formula & space group & case & theory & remark & result & expt. \\
\hline
tetragonal NbW & P4/nmm & superlattice, 2/2 stacking & DFT-PBEsol & - & phonon-limited in-plane resistivity ρab at room temperature 4.460 micro-ohm cm; 300 K lattice-scattering resistivity along c 5.052 micro-ohm cm; electron-phonon coupling constant λ 0.259; electron mean free path at room temperature 16.12 nm & - \\
hexagonal MoZn3 & P63/mmc & - & DFT-PBEsol & - & phonon-limited in-plane resistivity ρab at room temperature 27.92 micro-ohm cm; 300 K lattice-scattering resistivity along c 9.683 micro-ohm cm; electron-phonon coupling constant λ 0.083; electron mean free path at room temperature 24.81 nm & - \\
H-phase AlNTi2 & - & - & DFT-PBEsol & - & phonon-limited in-plane resistivity ρab at room temperature 16.52 micro-ohm cm; 300 K lattice-scattering resistivity along c 22.40 micro-ohm cm; electron-phonon coupling constant λ 0.265; electron mean free path at room temperature 8.695 nm & resistivity 34.3 μΩ cm (211 MAX phase, 300 K, sample b, residual resistivity ratio 2.8), resistivity 34.3 μΩ cm (300 K, residual resistivity ratio 2.8) \\
hexagonal RhTe (rhodium monotelluride) & P63/mmc & - & DFT-PBEsol & - & phonon-limited in-plane resistivity ρab at room temperature 23.05 micro-ohm cm; 300 K lattice-scattering resistivity along c 20.71 micro-ohm cm; electron-phonon coupling constant λ 0.622; electron mean free path at room temperature 4.788 nm & - \\
hexagonal close-packed zinc metal & - & - & DFT-PBEsol & - & phonon-limited in-plane resistivity ρab at room temperature 5.464 micro-ohm cm; 300 K lattice-scattering resistivity along c 6.050 micro-ohm cm; electron-phonon coupling constant λ 0.427; electron mean free path at room temperature 17.88 nm & resistivity 5.8 μΩ cm (single crystal, in the basal plane, 273 K), resistivity 6.1 μΩ cm (single crystal, along c), electron–phonon coupling constant 0.38 (hcp) \\
hexagonal N3Nb2Ti & P-6m2 & - & DFT-PBEsol & doubtful & phonon-limited in-plane resistivity ρab at room temperature 24.47 micro-ohm cm; 300 K lattice-scattering resistivity along c 114.0 micro-ohm cm; electron-phonon coupling constant λ 0.265; electron mean free path at room temperature 7.545 nm & - \\
AlB2-type yttrium diboride & - & -3.6% (0001) biaxial strain, out-of-plane dimension fixed & DFT (r2SCAN) & - & phonon-limited in-plane resistivity ρab at room temperature 11.22 micro-ohm cm; 300 K lattice-scattering resistivity along c 14.40 micro-ohm cm; electron-phonon coupling constant λ 0.421; electron mean free path at room temperature 10.73 nm & unstrained YB2 (P6/mmm): resistivity 39 μΩ cm (single crystal, in the basal plane, 293 K), resistivity 39 μΩ cm (300 K) \\
hexagonal Au5Ba & P6/mmm & - & DFT (r2SCAN) & - & phonon-limited in-plane resistivity ρab at room temperature 45.75 micro-ohm cm; 300 K lattice-scattering resistivity along c 16.57 micro-ohm cm; electron-phonon coupling constant λ 0.737; electron mean free path at room temperature 5.158 nm & - \\
Ti2AlC MAX phase & P63/mmc & +1.5% biaxial strain in the (0001) plane, other dimensions held & DFT-PBEsol & - & phonon-limited in-plane resistivity ρab at room temperature 9.098 micro-ohm cm; 300 K lattice-scattering resistivity along c 36.52 micro-ohm cm; electron-phonon coupling constant λ 0.157; electron mean free path at room temperature 15.13 nm & unstrained Ti2AlC (211 MAX phase, P63/mmc): resistivity 36 μΩ cm (300 K); unstrained Ti2AlC (P63/mmc): resistivity 22.6 μΩ cm (298 K, electrical conductivity) \\
hcp metallic silver & - & - & DFT (r2SCAN) & - & phonon-limited in-plane resistivity ρab at room temperature 1.911 micro-ohm cm; 300 K lattice-scattering resistivity along c 1.928 micro-ohm cm; electron-phonon coupling constant λ 0.148; electron mean free path at room temperature 45.85 nm & Ag (Fm-3m): resistivity 1.6 μΩ cm (300 K), electron–phonon coupling constant 0.1 (point-contact (transport-like) lambda, free-electron model, point-contact spectroscopy); Ag (cubic, Fm-3m): resistivity 1.59 μΩ cm (293 K) \\
tetragonal Al4La & I4/mmm & - & DFT (r2SCAN) & - & phonon-limited in-plane resistivity ρab at room temperature 25.58 micro-ohm cm; 300 K lattice-scattering resistivity along c 20.23 micro-ohm cm; electron-phonon coupling constant λ 0.535; electron mean free path at room temperature 6.421 nm & - \\
Lu & P63/mmc & - & DFT-PBEsol & doubtful & phonon-limited in-plane resistivity ρab at room temperature 53.09 micro-ohm cm & resistivity 76.6 μΩ cm (in the basal plane, 295 K, handbook value) \\
anti-CdI2-type ditantalum carbide & - & - & DFT (r2SCAN) & - & phonon-limited in-plane resistivity ρab at room temperature 15.22 micro-ohm cm; 300 K lattice-scattering resistivity along c 12.02 micro-ohm cm; electron-phonon coupling constant λ 0.195; electron mean free path at room temperature 17.73 nm & resistivity 49 μΩ cm (293 K) \\
D019 Ni3Zr & - & - & DFT-PBEsol & - & phonon-limited in-plane resistivity ρab at room temperature 24.97 micro-ohm cm; 300 K lattice-scattering resistivity along c 15.55 micro-ohm cm; electron-phonon coupling constant λ 0.144; electron mean free path at room temperature 40.78 nm & - \\
YNi2B2C & I4/mmm & - & DFT-PBEsol & - & phonon-limited in-plane resistivity ρab at room temperature 26.27 micro-ohm cm; 300 K lattice-scattering resistivity along c 37.50 micro-ohm cm; electron-phonon coupling constant λ 0.586; electron mean free path at room temperature 4.278 nm & resistivity 36 μΩ cm (single crystal, 300 K), resistivity 50 μΩ cm (polycrystal, 300 K, four-probe) \\
tetragonal CHfNTi & P4/mmm & with the lattice vectors of HfZrCN & DFT-PBEsol & - & phonon-limited in-plane resistivity ρab at room temperature 30.57 micro-ohm cm; 300 K lattice-scattering resistivity along c 28.12 micro-ohm cm; electron-phonon coupling constant λ 0.730; electron mean free path at room temperature 4.005 nm & - \\